Calculated properties

| Crystal | Symmetry | System | Theory | Remark | Result | experimental value |
|---|---|---|---|---|---|---|
| MoSeTe | - | two-dimensional (2D) nanosheet, two layers, parallel, Se over Te | DFT-LDA | doubtful | electron affinity 3.7 eV | - |
| orthorhombic Li2BaSi | No. 59 | - | PET-MAD-S 1.6 (machine-learned potential) | - | volume 24 Å³ per atom | volume = 25.00 Å³/atom (diffraction) |
| hexagonal MnCoSi | No. 194 | - | DFT-LDA | - | density of states within about 0.4 eV of the Fermi level 0.888 states/eV per atom; spin polarisation near the Fermi level -18.89 %; largest spin moment on one atom 1.895 μB | MnCoSi (Pnma): ordered moment = 2.6 μB (for Mn, at 4.2 K, by neutron diffraction) |
| monoclinic ZrSnS3Te | No. 3 | 2 + 2 superlattice | DFT (PBEsol) | - | hole mass (harmonic mean over directions) 2.018 m_e | - |